Simulation summary

* LaTiGe2(001) in Cmcm, 6.2 Å film: LDA near-Fermi-level density of states (DOS, window half-width ≈ 0.2 eV) 1.250 states/eV per atom
* ordered Ta0.5Nb0.5P in Cm, Ta_i (q = 0) center, 24-atom cell, from the pure elements: r2SCAN defect formation energy 6.67 eV
* rutile vanadium dioxide(100), 9.1 Å film: RPBE near-Fermi-level density of states (DOS, window half-width ≈ 0.2 eV) 0.378 states/eV per atom, degree of spin polarisation around EF 99.64 %, largest local spin magnetic moment μ_spin 1.345 μB
* Cd3ZnSe2S2 in Pmm2: PET-OMat-S+D3(BJ) (machine-learned potential) G_VRH 17.85 GPa, E_VRH 48.47 GPa, mixing energy relative to Cd3ZnSe4 and Cd3ZnS4 in the Pmm2 structure 7.348 meV per atom
* BiSbS2I2 in Pmn21, free-standing 2D crystal, 1 layer: PBE+D3 (remark: doubtful) hole effective mass (harmonic mean over directions) 0.908 mₑ
* YAl2N3 in P-3m1, V_Y (q = 0) center, 24-atom cell: PBE (remark: doubtful: the moment doesn't fit the electron count, so bands are partly filled on this k-mesh) cell spin magnetic moment 2.706 μB, largest local spin magnetic moment μ_spin 0.203 μB
* ordered Mg0.5Hg0.5I2 in P21/m, free-standing 2D crystal, 2 layers: PET-OMAD-S+D3(BJ) (machine-learned potential) cleaving energy 0.33 J/m^2
* B1 thallium chloride, V_Cl (q = 0) center, 32-atom cell: PBEsol (remark: doubtful: the k-mesh, or the interpolation on it, may be too coarse) mean outward displacement of first-shell atoms from the defect site 0.039 Å, maximum host-atom displacement 0.043 Å
* La3Pt3In2Ga in Amm2: PET-MAD-S 1.6 (machine-learned potential) transverse elastic wave velocity in the polycrystal 1.846 km/s, θD from elastic constants 215.5 K
* Zr5CN4(100) in C2/m, 18.7 Å film: WC near-Fermi-level density of states (DOS, window half-width ≈ 0.2 eV) 0.312 states/eV per atom
* dhcp aluminum, V_Al (q = 0) center (site 1 of 2), 36-atom cell, from the pure elements: LDA (remark: doubtful) defect formation energy 0.71 eV
* MnP-type tungsten phosphide in Pnma: PBE cell parameter a 5.754 Å, b lattice parameter 3.269 Å, lattice constant c 6.251 Å, calculated density 12.13 g/cm^3, mean nearest-neighbour (NN) spacing 2.474 Å, closest atom–atom distance 2.474 Å [experimental value: a = 5.722, b = 3.243, c = 6.211 Å (MnP-type orthorhombic, 300 K, Pnma setting, powder X-ray diffraction, on the paper's own axes), density = 12.365 g/cm³ (X-ray)]